First-principles data

DFT-HSE06 predicts that a Cd atom occupying an Al lattice site (Cd_Al) in Pt2CuAl [P4/mmm, #123] (on 1 of 8 sublattice sites) has a substitution energy of 1.98 eV. DFT-PBEsol predicts that ScTiSi [P4/nmm, #129] has a mean density of states in a window of roughly ±0.4 eV centred on EF of 0.922 states/eV per atom. DFT-HSE06 gives InGaS3 [P61] a lattice constant a of 6.807 Å and a unit cell dimension c of 18.14 Å. When it is measured, a = 6.6, c = 17.9 Å (hexagonal, single crystal, 100 K, single-crystal X-ray diffraction). r2SCAN+rVV10+SOC predicts that neutral antisite Cu on the Pt sublattice (Cu_Pt) (next to 10 Cu and 2 Pt) in Pt3Cu5 [Cmmm, #65] (32-atom supercell, Pt-rich conditions) (remark: doubtful: it includes the strain energy of another functional's geometry) has a defect formation enthalpy ΔHf of 0.51 eV. r2SCAN+SOC predicts that ScTe4 [P4/mcc] has a mean density of states in a window of roughly ±0.2 eV centred on EF of 0.338 states/eV per atom. MACE-MPA-0 (machine-learned potential) gives TiMn4Te4 [I4/m, #87] a ΘD (elastic) of 221.2 K. DFT-r2SCAN gives vanadium tetraphosphide (VP4) [C2/m, #12] a mean density of states in a window of roughly ±0.2 eV centred on EF of 0.382 states/eV per atom. DFT-r2SCAN gives a neutral Ag vacancy (V_Ag) in wurtz-stannite AgCd2GaSe4 (32-atom supercell) an average outward relaxation of the first-neighbor shell around the defect of -0.159 Å and a maximum displacement of a host atom from its unrelaxed position of 0.244 Å. r2SCAN+SOC predicts that the (110) surface of PdAuSn [I4mm] (15.0 Å film) has a work function φ of 4.71 eV. DFT-r2SCAN predicts that a neutral Li-on-Nb antisite in Li5NbO5 [C2/c] (44-atom cell) has a calculated maximum gap around the Fermi energy of 2.808 eV and a calculated energy of the lowest unoccupied state relative to the highest occupied state of 0.809 eV. r2SCAN+SOC predicts that a (110)-oriented HfPt2Au surface [P4/mmm, #123] (film thickness 7.3 Å) has a work function φ of 4.85 eV. DFT-PBEsol predicts that a Fe atom occupying a Mg lattice site (Fe_Mg) (site 2 of 3) in wadsleyite (magnesium orthosilicate) (on 1 of 16 sublattice sites) has a net μ_spin per cell of 4 μB and a maximum local spin moment of 3.377 μB. DFT-r2SCAN predicts that lutetium oxyselenide (Lu2O2Se) [P63/mmc, #194] has a volume of 16.2 Å3/atom. DFT-HSE06 gives a (110)-oriented Cd2OS surface [I-42d, #122] (film thickness 7.7 Å) an avg. NN distance rNN of 2.226 Å, a slab thickness between the outermost nuclei of 6.395 Å and a shortest interatomic contact of 2.090 Å. DFT-PBEsol gives a (10-10)-oriented YbCuBi surface [P63mc, #186] (film thickness 15.9 Å) a mean density of states in a window of roughly ±0.2 eV centred on EF of 2.861 states/eV per atom. BLYP+D3(BJ) gives a Si atom occupying an Al lattice site (Si_Al) (next to 1 Al and 3 Te) in GaAl2Te3 [C2/m, #12] (on 1 of 12 sublattice sites) (remark: doubtful: it includes the strain energy of another functional's geometry) a substitution energy of 1.97 eV. DFT-PBEsol predicts that TlInCuCl2Br2 [Cmcm, #63] has a volume of 25.2 Å3/atom. PBEsol+DMFT predicts that LaRu2Sb2 [I4/mmm, #139] has a largest paramagnetic-state d-shell local moment at long times of 0.076 μB, a largest unscreened (instantaneous) d-shell local moment of 1.442 μB and a QP mass enhancement of 1.105. EV93 gives a Na atom occupying a Ca lattice site (Na_Ca) in CaYNi2As2 [P-3m1, #164] (on 1 of 4 sublattice sites) a mean density of states in a window of roughly ±0.4 eV centred on EF of 0.581 states/eV per atom. DFT-HSE06 predicts that a Fe atom occupying an Ir lattice site (Fe_Ir) (site 1 of 2) in SrIr2P2 [P32, #145] (on 1 of 18 sublattice sites) has a calculated maximum gap around the Fermi energy of 0.364 eV, a calculated energy of the lowest unoccupied state relative to the highest occupied state of 0.364 eV, a net μ_spin per cell of 1 μB and a maximum local spin moment of 2.172 μB. HISS gives FrCrSe2 [R-3m, #166] a reciprocal of the direction-averaged inverse hole effective mass of 0.490 m_0 and a maximum local spin moment of 3.307 μB. DFT-PBEsol gives a (11-20)-oriented InCdTiCl6 surface [P312, #149] (film thickness 6.6 Å) a magnetic moment per atom of 0.11 μB/atom. DFT (LDA) gives GePbC [P-3m1, #164] a mean density of states in a window of roughly ±0.2 eV centred on EF of 0.167 states/eV per atom. GFN1-xTB (tight binding) predicts that As substituting for S (site 1 of 4) in ZrTaMo2S8 [P-6m2] (1 in 32) (remark: doubtful: it relaxed to a cell whose proportions differ from the given one's by over 8%) has a mean density of states in a window of roughly ±0.4 eV centred on EF of 0.384 states/eV per atom.